{"formula": "TiMo3N4", "sg": "P2/m", "xc": "r2SCAN", "mean atomic volume [Å^3/atom]": 10}
{"formula": "HfZrCSe", "sg": "R3m", "case": "(0001) in-plane biaxial strain of -1.2%", "xc": "WC", "mean atomic volume [Å^3/atom]": 16}
{"formula": "Ag2S", "sg": "Cmcm", "case": "-1.2% biaxial strain in the (100) plane", "xc": "PBEsol", "mean atomic volume [Å^3/atom]": 19, "observed": "unstrained Ag2S (P21/c): volume = 18.90 Å³/atom (diffraction)"}
{"formula": "Cs3La3Si2Cl4", "sg": "Cc", "xc": "PET-OMat-S+D3(BJ) (machine-learned potential)", "mean atomic volume [Å^3/atom]": 37}
{"formula": "TaNbO5", "sg": "I4mm", "xc": "PET-MAD-S 1.6 (machine-learned potential)", "mean atomic volume [Å^3/atom]": 19}
{"formula": "GaAl5P3As3", "sg": "Cm", "xc": "PBE", "mean atomic volume [Å^3/atom]": 22}
{"formula": "IrPdSi2", "sg": "Pmn21", "xc": "MACE-MPA-0 (machine-learned potential)", "mean atomic volume [Å^3/atom]": 15}
{"formula": "Ta2CrN3", "sg": "P-62m", "case": "pressurized to 12 GPa", "xc": "LAK", "mean atomic volume [Å^3/atom]": 11}